Computed values

Calculations on BI3 (P63/m) with HSE06+D3 yield a mean atomic volume of 36.3 Å3/atom. Measurements on BI3 (P63/m) find a volume of 38.48 Å³/atom (diffraction).
Calculations on Cs2AgGdBr6 (Fm-3m) with GGA-PBEsol yield a mean atomic volume of 34.5 Å3/atom.
With r²SCAN+rVV10, we obtain for LiAuI4 (P21/c) a mean atomic volume of 33.2 Å3/atom. As measured, LiAuI4 (P21/c) has a volume of 33.09 Å³/atom (diffraction).
Calculations on Rb2O2 (P42/mnm) with r²SCAN yield a mean atomic volume of 26.9 Å3/atom.
Calculations on Li3V2O5 (P-1) with r²SCAN+U yield a mean atomic volume of 8.7 Å3/atom.
With r²SCAN, we obtain for PbMg(TeO3)2 (P3m1) a mean atomic volume of 18.5 Å3/atom.
With r²SCAN, we obtain for Li2PdP (P63/mmc) a mean atomic volume of 14.3 Å3/atom.
With r²SCAN+rVV10, we obtain for KTl2GaF6 (R-3) a mean atomic volume of 16.6 Å3/atom.
With r²SCAN, we obtain for MnPdBe2 (Fm-3m) a mean atomic volume of 11.0 Å3/atom.
With r²SCAN0, we obtain for CaSiF6 (R-3m) a mean atomic volume of 10.6 Å3/atom.
Calculations on Ni2PdBr6 (P-31m) with r²SCAN+rVV10 yield a mean atomic volume of 23.9 Å3/atom.
With GGA-PBE, we obtain for Ag3O (P-31m) a mean atomic volume of 15.8 Å3/atom. Experimentally, it has a volume of 15.16 Å³/atom (diffraction).
Calculations on Bi2ZnSe4 (Fd-3m) with r²SCAN yield a mean atomic volume of 28.4 Å3/atom.
Calculations on Pb2HgCl6 (P-6) with r²SCAN+rVV10 yield a mean atomic volume of 24.5 Å3/atom.
Calculations on KFeSb2 (Pmma) with r²SCAN+rVV10 yield a mean atomic volume of 29.1 Å3/atom.
Calculations on LaIr3Sn4 (P4/mmm) (no spin) with r²SCAN yield a mean atomic volume of 21.9 Å3/atom.
Calculations on LiMn(O2)(PO4) (P42/m) with HSE06 yield a mean atomic volume of 10.4 Å3/atom.
Calculations on LiRe4O12 (I4/mmm) with r²SCAN yield a mean atomic volume of 12.0 Å3/atom.
With r²SCAN, we obtain for AcRu2Ge2 (I4/mmm) a mean atomic volume of 19.8 Å3/atom.
Calculations on LiCu(CN)2 (R-3m) with r²SCAN yield a mean atomic volume of 13.4 Å3/atom.
With r²SCAN, we obtain for Y2UOs2 (P4/mbm) a mean atomic volume of 22.2 Å3/atom.
With r²SCAN, we obtain for CaH(NH2) (Pnma) a mean atomic volume of 10.9 Å3/atom.
With r²SCAN+rVV10, we obtain for Mg2ZrCd (R-3) a mean atomic volume of 21.5 Å3/atom.
With r²SCAN+rVV10, we obtain for SrCuScSe3 (Cmcm) a mean atomic volume of 22.3 Å3/atom.
Calculations on Lu2Hf4O11 (Cm) with r²SCAN yield a mean atomic volume of 11.9 Å3/atom.
With r²SCAN, we obtain for FeNi (I41/amd) a mean atomic volume of 11.3 Å3/atom. As measured, FeNi (P4/mmm) has a volume of 11.49 Å³/atom (diffraction).
With r²SCAN, we obtain for KCu2F6 (I41/amd) a mean atomic volume of 14.2 Å3/atom.
Calculations on ordered Sr0.5Ca0.5VO3 (Fm-3m) with r²SCAN yield a mean atomic volume of 11.0 Å3/atom.
Calculations on RbGe3AsS5 (C2) with r²SCAN+rVV10 yield a mean atomic volume of 25.0 Å3/atom.
With r²SCAN+rVV10, we obtain for Cs2PbSn (Pnn2) a mean atomic volume of 49.3 Å3/atom.
With GGA-PBE, we obtain for PrN (P63/mmc) a mean atomic volume of 20.8 Å3/atom. When PrN (Fm-3m) is measured, the volume is 17.07 Å³/atom (diffraction).
With r²SCAN, we obtain for CsNiPd4As3 (Cmcm) a mean atomic volume of 18.8 Å3/atom.